DFT results

TiHfCN [P4/mmm, no. 123] | PET-OMAD-S (machine-learned potential) | elastic stiffness constant C<sub>44</sub>: 141.9 GPa | ν<sub>VRH</sub>: 0.218 | longitudinal wave velocity of the polycrystalline aggregate: 7.076 km/s | S-wave velocity of the polycrystalline material: 4.250 km/s | θ<sub>D</sub> from the mean sound velocity: 634.4 K [expt.: TiHfCN (alloy, Fm-3m): Poisson's ratio = 0.21 (sound velocity)]
Ge | DFT-PBEsol | bulk modulus B: 68 GPa [expt.: bulk modulus = 77 GPa (diamond cubic)]
Sn7Si [P-43m] | LAK (remark: doubtful: it includes the strain energy of another functional's geometry) | E<sub>form</sub>: 0.11 eV per atom
trigonal Mg<sub>3</sub>As<sub>2</sub> | DFT-PBEsol | lowest Γ-point phonon frequency excluding acoustic modes (imaginary reported as negative): 109.5 cm⁻¹
SrCd<sub>2</sub>P<sub>2</sub> [P-3m1, no. 164] | DFT-PBEsol (remark: without LO-TO splitting) | highest-frequency Γ mode without LO–TO splitting: 256 cm⁻¹
antifluorite Na<sub>2</sub>Se [Fm-3m, no. 225], +3% uniaxial strain parallel to [001] | DFT-PBEsol | atomic volume: 26.3 Å^3/atom [expt.: unstrained Na2Se (Fm-3m): volume = 26.31 Å³/atom (diffraction)]
TaGeSi [P4/nmm] | PET-OMat-S (machine-learned potential) | E<sub>form</sub>: -0.27 eV per atom
chalcopyrite LiGaTe<sub>2</sub> | PET-OMAD-S (machine-learned potential) | E<sub>form</sub>: -0.58 eV per atom